Calculated properties

Within PBE, tetragonal Sn<sub>6</sub>S<sub>3</sub>Se<sub>2</sub>Te (P4/mmm, tetragonal) is found to have a lattice constant a of 4.266 Å, a c-axis length of 18.06 Å, a D<sub>calc</sub> of 5.525 g/cm³ and an average nearest-neighbour interatomic distance of 2.975 Å. Within r2SCAN, B-Ta2O5 (C2/c) (at 2 GPa) is found to have a lattice constant a of 12.80 Å, a lattice constant b of 4.847 Å, a c-axis length of 5.517 Å, a D<sub>calc</sub> of 8.847 g/cm³, an average nearest-neighbour interatomic distance of 1.895 Å and a d<sub>min</sub>(Ta–first shell) of 1.843 Å. Measurements on Ta2O5 (C2/c) find a = 12.785, b = 4.854, c = 5.528 Å (X-ray powder diffraction, on the paper's own axes). Measurements on Ta2O5 (orthorhombic) at ambient pressure find a density of 8 g/cm³. Within PBE+D3(BJ), monoclinic ZnNSe<sub>3</sub> (C2/m, monoclinic) (under an applied pressure of 3 GPa) is found to have a lattice constant a of 5.828 Å, a lattice constant b of 10.05 Å, a c-axis length of 6.571 Å, a D<sub>calc</sub> of 5.764 g/cm³, an average nearest-neighbour interatomic distance of 2.015 Å and a d<sub>min</sub>(Zn–first shell) of 2.587 Å. Zn2SSe (P-4m2) (+2% biaxial strain in the (001) plane) was studied in PBE, where its lattice constant a equals 4.033 Å, its c-axis length equals 5.460 Å, its D<sub>calc</sub> equals 4.520 g/cm³, its average nearest-neighbour interatomic distance equals 2.416 Å, its d<sub>min</sub>(S–first shell) equals 2.396 Å and its maximum distance from S to its first-shell neighbors equals 2.396 Å.